Calculated properties

EAM (force field) gives Cu₃Ni₂ (C2/m, no. 12) (uniaxially strained by -1% along [100]) a volume of 11.5 Å³/atom. PBEsol gives SnTiO₄ (Pmn2₁, no. 31) a lattice constant a of 3.077 Å, a lattice constant b of 9.392 Å, a lattice constant c of 4.685 Å, a density of 5.656 g/cm³ and a mean distance to the nearest neighbour of 1.990 Å. PBEsol predicts that half-Heusler ScPdSb (F-43m) (+2.25% biaxial strain in the (110) plane) has a volume of 21.3 Å³/atom. HSE03 gives an atomically thin sheet of BiSnSbTe₄ (remark: doubtful) an electron affinity of 4.42 eV. PBEsol predicts that SnMoS4 (Imma) has a lattice constant a of 6.545 Å, a lattice constant b of 7.548 Å, a lattice constant c of 10.61 Å, a density of 4.347 g/cm³, a mean distance to the nearest neighbour of 2.427 Å and a shortest distance from Mo to its first shell of neighbours of 2.375 Å. HSE06 gives Ge₂SbVO₆ (Amm2, no. 38) a computed smallest direct gap of 2.603 eV. vdW-DF2 predicts that TaBiSr₂O₆ (Pmm2, no. 25) (at 4 GPa) has a volume of 17.1 Å³/atom. LDA gives SnBr₄ (tin(IV) bromide) (P4̄3m, no. 215) a volume of 31.9 Å³/atom. When SnBr4 (P21/c) is measured, the volume is 38.96 Å³/atom (diffraction).